Simulation summary

PBEsol gives AlCTiW (P-6m2) a density of 8.518 g/cm³, a mean distance to the nearest neighbour of 2.267 Å, a lattice constant a of 3.000 Å, a lattice constant c of 13.55 Å and a mean distance from the Ti site to its 3 nearest neighbours of 2.072 Å.
PBEsol gives V (Im-3m) (+0.5% biaxial strain in the (001) plane) a density of 6.501 g/cm³, a mean distance to the nearest neighbour of 2.566 Å, a shortest distance from V to its first shell of neighbours of 2.566 Å, a longest distance from V to its first shell of neighbours of 2.566 Å and a strain normal to the (001) plane of -0.573 %. In experiments on unstrained V (bcc, Im-3m), the density is 5.96 g/cm³ (298 K).
PBEsol predicts that hexagonal Laves phase CaMg2 has a density of 1.778 g/cm³, a mean distance to the nearest neighbour of 3.225 Å and a mean distance from the Ca site to its 16 nearest neighbours of 3.653 Å.
PBEsol predicts that Al2GaN2P (P3m1) has a density of 3.713 g/cm³, a mean distance to the nearest neighbour of 1.991 Å, a lattice constant a of 3.335 Å, a lattice constant c of 8.478 Å and a mean distance from the N site to its 4 nearest neighbours of 1.988 Å.
PBEsol predicts that OS3Zn4 (P-43m) has a density of 4.520 g/cm³, a mean distance to the nearest neighbour of 2.140 Å, a lattice constant a of 5.159 Å, a mean distance from S to its 4 nearest neighbours of 2.305 Å and a mean distance from O to its 4 nearest neighbours of 2.041 Å.
PBEsol predicts that Ni2Si2Zr (I4/mmm) has a density of 6.551 g/cm³, a mean distance to the nearest neighbour of 2.374 Å, a lattice constant a of 3.733 Å, a lattice constant c of 9.635 Å and a mean distance from the Ni site to its 4 nearest neighbours of 2.247 Å. Experimentally, Ni2Si2Zr (I4/mmm) has a = 3.75, c = 9.68 Å (diffraction).
PBEsol predicts that NiAs-type scandium monotelluride has a density of 5.818 g/cm³, a mean distance to the nearest neighbour of 2.911 Å, a lattice constant a of 4.053 Å, a lattice constant c of 6.923 Å and a mean distance from the Sc site to its 8 nearest neighbours of 3.048 Å. As measured, it has a density of 5.65 g/cm³ (hexagonal, 298 K) and a = 4.12, c = 6.748 Å (NiAs type, 298 K).
r²SCAN predicts that LaCuS2 (R-3m) has a density of 3.747 g/cm³, a mean distance to the nearest neighbour of 2.309 Å, a lattice constant a of 4.418 Å, a lattice constant c of 20.97 Å and a mean distance from the S site to its first shell of neighbours of 2.112 Å. As measured, LaCuS2 (monoclinic, P21/c) has a density of 5.3 g/cm³ (single crystal, X-ray density).